Simulation summary

crystal, space group, case, lab value, functional, remark, result
pyrite-type RhSe2, Pa-3, -, volume = 17.84 Å³/atom (diffraction), r2SCAN0, -, average volume per atom 18 Å³ per atom
Pb2KCl5, "P21/c, No. 14", structure relaxed with r2SCAN+rVV10, band gap = 4.79 eV (monoclinic), DD-r2SCANH with spin-orbit coupling, it relaxed far from the starting structure, "calculated smallest direct band-gap energy Eg,dir 5.05 eV"
AgY, "Pm-3m, No. 221", geometry optimized with r2SCAN, "formation enthalpy = -53.6 kJ/mol, or -0.278 eV/atom", RPA, -, E_f -0.3 eV per atom
chalcopyrite InCuSe2, -, -, "longitudinal speed of sound = 3.77 km/s (diamond-like, literature experiment), transverse speed of sound = 1.982 km/s (polycrystal, 295 K, ultrasonic pulse-echo), Debye temperature = 222 K (calorimetric, low-temperature heat capacity)", r2SCAN+rVV10, -, "sound velocity, longitudinal 4.06 km/s; S-wave velocity VS 1.99 km/s; characteristic Debye temperature Θ 228 K"